First-principles data

Task: estimate the revPBE result for PrRu₄P₁₂ (space group Im3̄).
Answer: bulk modulus B 158 GPa
In the lab, it shows a bulk modulus of 207 GPa (filled skutterudite).

Q: What does PBE give for zinc-blende BP (space group F4̄3m)?
A: The bulk modulus B is 162 GPa.
In the lab, it shows a bulk modulus of 169 GPa.

Q: What does HSE06+D3, Reuss's bound, as under hydrostatic pressure give for orthorhombic CsPbBr₃ (space group Pnma)?
A: The bulk modulus B is 18 GPa.
When it is measured, the bulk modulus is 17.5 GPa (orthorhombic perovskite, 300 K, high-pressure synchrotron powder XRD).

Q: What does vdW-DF3-opt2 give for rock-salt BaS?
A: The bulk modulus B is 46 GPa.
In experiments on BaS (Fm-3m), the bulk modulus is 55.1 GPa (diamond-anvil powder XRD).

Q: What does RPBE give for zircon-type YCrO₄?
A: The bulk modulus B is 111 GPa.
When YCrO4 (I41/amd) is measured, the bulk modulus is 136 GPa (zircon, powder, 300 K, high-pressure XRD).

Q: What does RPBE give for Rh (space group Fm3̄m)?
A: The bulk modulus B is 240 GPa.
As measured, it has a bulk modulus of 267 GPa (fcc, 300 K).

Q: What does r²SCAN+D4 give for rock-salt PbSe (space group Fm3̄m)?
A: The bulk modulus B is 52 GPa.
Experiment gives it a bulk modulus of 47.7 GPa (cubic, from elastic constants).

Q: What does LAK give for perovskite KZnF₃ (space group Pm3̄m)?
A: The bulk modulus B is 88 GPa.
As measured, KZnF3 (Pm-3m) has a bulk modulus of 79.97 GPa (perovskite, 295 K, adiabatic, ultrasonic pulse).

Task: estimate the PBEsol, Reuss's bound at 300 K, on the crystal relaxed again in that result for GdAl₂ (space group Fd3̄m).
Answer: bulk modulus B 77 GPa
Experimentally, it has a bulk modulus of 78 GPa.

Task: estimate the r²SCAN0 result for alpha-ZrW₂O₈.
Answer: bulk modulus B 106 GPa
Experimentally, it has a bulk modulus of 72.5 GPa (cubic).

Task: estimate the r²SCAN+rVV10 result for V6O13 (space group C2/m).
Answer: bulk modulus B 192 GPa

Q: What does r²SCAN0 give for CdI2-type CoBr₂?
A: The bulk modulus B is 16 GPa.
In the lab, CoBr2 (P-3m1) shows a bulk modulus of 24.9 GPa.

Task: estimate the PET-OMat, Reuss's bound at 300 K, on a structure that the potential relaxed and DFT didn't result for NaCl-type CaTe.
Answer: bulk modulus B 34 GPa
In experiments on CaTe (Fm-3m), the bulk modulus is 42 GPa (powder).

Task: estimate the optB88-vdW result for bixbyite In2O3 (space group Ia-3).
Answer: bulk modulus B 150 GPa
Experimentally, it has a bulk modulus of 178.9 GPa (cubic).

Q: What does AM05 give for body-centered orthorhombic BeH₂?
A: The bulk modulus B is 24 GPa.

Task: estimate the MS2 result for antiferroelectric KCN.
Answer: bulk modulus B 16 GPa
Experiment gives KCN (cubic, Fm-3m) a bulk modulus of 14.3 GPa (single crystal, 298 K, derived from single-crystal elastic constants).

Task: estimate the r²SCAN+D3 result for alpha-AlO(OH).
Answer: bulk modulus B 161 GPa
As measured, it has a bulk modulus of 145.3 GPa (ultrasonics by Haussühl).

Task: estimate the LDA, Reuss's bound, as under hydrostatic pressure result for szomolnokite (FeSO₄·H₂O) (space group C2/c).
Answer: bulk modulus B 57 GPa
When FeSO4·H2O (C2/c) is measured, the bulk modulus is 45.2 GPa (high-pressure XRD).

Q: What does r2SCAN give for stibnite Sb2S3 (space group Pnma)?
A: The bulk modulus B is 21 GPa.
In the lab, it shows a bulk modulus of 26.9 GPa.

Q: What does HSE06 give for BN (space group F-43m)?
A: The bulk modulus B is 404 GPa.
In the lab, BN (F-43m) shows a bulk modulus of 400 GPa (cubic).

Task: estimate the AM05 result for NaCl-type YbSe.
Answer: bulk modulus B 57 GPa
Experimentally, it has a bulk modulus of 61 GPa (powder, high-pressure X-ray diffraction).

Task: estimate the revTPSS result for α-Mg₃Bi₂.
Answer: bulk modulus B 40 GPa
When Mg3Bi2 (P-3m1) is measured, the bulk modulus is 38.4 GPa (resonant ultrasound spectroscopy).

Task: estimate the LDA result for cubic BaF2 (space group Fm-3m).
Answer: bulk modulus B 72 GPa
When it is measured, the bulk modulus is 57.6 GPa.

Q: What does r2SCAN give for scheelite CaWO₄?
A: The bulk modulus B is 85 GPa.
In experiments on CaWO4 (I41/a), the bulk modulus is 78 GPa.